DFT results

| compound | space group | theory | result | measured |
|---|---|---|---|---|
| RbTlCl₄ | I4₁/a | r2SCAN+rVV10 | energy of formation -1.43 eV/atom | - |
| zircon-type ScVO4 | I41/amd | hybrid DFT (HSE06) | computed least direct gap 4.16 eV | optical gap = 3.49 eV (77 K, lowest band of the luminescence excitation spectrum) |
| K₂TeS₃ | P2₁/c | DFT (r2SCAN) | lattice thermal conductivity in its best direction at 300 K by the Boltzmann equation in r2SCAN 0.80 W/(m K); rise in the lattice thermal conductivity in r2SCAN at 300 K with one isotope of each element 0.3 % | - |
| Aurivillius-phase SrBi₂Nb₂O₉ | Cmc2₁ | HSEsol | static permittivity 93.3 | static permittivity = 190 (orthorhombic, ceramic, 298 K, approximate) |
| CuScSnS3 | Cmc21 | an optimally tuned hybrid (PBE-based, with a spin-orbit correction) | computed excess of the least direct gap over the band gap, by the optimally tuned hybrid 0.17 eV | - |
| NaMgScMoO₆ | P2₁ | DFT (r2SCAN) | energy of formation -2.74 eV/atom | - |
| B1 MgSe | - | strained cells' levels (r2SCAN, without spin-orbit coupling) | holes' deformation potential 1.3 eV | - |
| CuHg₂AlTe₄ | Pmn2₁ | Boltzmann equation in r2SCAN | share of the lattice thermal conductivity that is tunnelling between modes at 300 K by the Boltzmann equation in r2SCAN 7.21 %; ratio of the best direction's lattice thermal conductivity to the worst's at 300 K by the Boltzmann equation in r2SCAN 1.56; lattice thermal conductivity in its worst direction at 300 K by the Boltzmann equation in r2SCAN 0.90 W/(m K); mean width of the phonons, as a share of their frequency, at 300 K by the Boltzmann equation in r2SCAN 4.26 %; mean lattice thermal conductivity in r2SCAN at 300 K 1.12 W/(m K) | - |